First-principles data

We ran DFT-r2SCAN on rock-salt VN and found that its atomic volume is 9 Å³ per atom. In the lab, VN (Fm-3m) shows a volume of 8.79 Å³/atom (diffraction).
When NbSnPtTe6 in R3 is calculated with BEEF-vdW, the atomic volume is 31 Å³ per atom.
We ran DFT-r2SCAN on Hf2S2TeSe in Imm2 and found that its atomic volume is 26 Å³ per atom.
We ran DFT-r2SCAN on Mg3Hg4STe6 in R3m, rhombohedral and found that its atomic volume is 33 Å³ per atom.
We ran DFT (LDA) on Mn2AlB2 MAB phase in Cmmm (spins 120° spiral) (remark: doubtful) and found that its atomic volume is 9 Å³ per atom. As measured, Mn2AlB2 (Cmmm) has a volume of 9.35 Å³/atom (diffraction).
When SrCu2SiS4 in P-42c, tetragonal (3 GPa) is calculated with DFT-r2SCAN, the atomic volume is 20 Å³ per atom.
When bcc V (uniaxial [111] strain of +2.25%) is calculated with MEAM (force field), the atomic volume is 14 Å³ per atom. Experiment gives unstrained V (Im-3m) a volume of 13.73 Å³/atom (diffraction).
When ordered MoS0.5Se1.5 in P3m1, trigonal is calculated with GFN1-xTB (tight binding) (remark: doubtful: it relaxed to a cell whose proportions differ from the given one's by over 8%), the atomic volume is 20 Å³ per atom.